Simulation summary

formula  space group  case  functional  volume [Å³/atom]  measured
PtTa2Te6  C2/m  at 1 GPa  rev-vdW-DF2  26  -
RhNiCu<sub>2</sub>Al<sub>4</sub>  Imm2, orthorhombic  -  PBEsol  13  -
InSnBi  P-43m  -  PBEsol  31  -
antiperovskite Ca<sub>3</sub>SnO  Pm-3m, cubic  ε_[111] = -1.5%, uniaxial  r2SCAN-L  22  unstrained Ca3SnO (Pm-3m): volume = 22.59 Å³/atom (diffraction)
Sr<sub>4</sub>Ir<sub>4</sub>Ga<sub>2</sub>PbGe  I4mm, tetragonal  -  PET-OMAD-S (machine-learned potential)  24  -
HfPd2NiGe2  P-4m2  -  MACE-MPA-0 (machine-learned potential)  16  -
PbVO3  P4/mmm  -  HSE06  11  PbVO3 (P4mm): volume = 13.49 Å³/atom (293 K, diffraction)
Co<sub>2</sub>Pd<sub>2</sub>Cu  I4mm, tetragonal  -  PET-OMat-S (machine-learned potential)  13  -
KAuCdS<sub>2</sub>  P2/c, monoclinic  -  mBEEF  27  -
In<sub>2</sub>AlP<sub>2</sub>As  P3m1, trigonal  under biaxial strain of -1.6% in the (0001) plane  GFN1-xTB (tight binding)  24  -
Co<sub>2</sub>Sn<sub>3</sub>  P-3m1, trigonal  -  r²SCAN  18  -
CsGeBi  P6<sub>3</sub>mc, hexagonal  -  r²SCAN  39  -
BiSeCl  P21/m  -  optPBE-vdW  31  -
K2RbP  #221  -  r²SCAN  41  -
silver gallium diselenide  Pmn2<sub>1</sub>, orthorhombic  -  r²SCAN  25  AgGaSe2 (I-42d): volume = 24.26 Å³/atom (diffraction)
RuNi<sub>2</sub>Ga  P4/mmm, tetragonal  -  PBEsol  12  -
La<sub>4</sub>SbS<sub>7</sub>  P-4m2, tetragonal  -  r²SCAN  24  -
CdCeCu2  P63/mmc  -  MACE-MPA-0 (machine-learned potential)  20  -
MgZrCuRh  P-42m, tetragonal  -  HSEsol+SOC  16  -
CoPd<sub>3</sub>Fe<sub>3</sub>  R3m, rhombohedral  -  EAM (force field)  13  -
U3Si  I4/mcm  -  r2SCAN+rVV10  19  volume = 19.77 Å³/atom (diffraction)
LaBi<sub>2</sub>  Cmce, orthorhombic  -  SevenNet-l3i5 (machine-learned potential)  34  -
NiVO<sub>4</sub>  P2/c, monoclinic  3 GPa  r²SCAN  9  -
Ag2ZnSiS2Te2  Pm  -  r²SCAN  25  -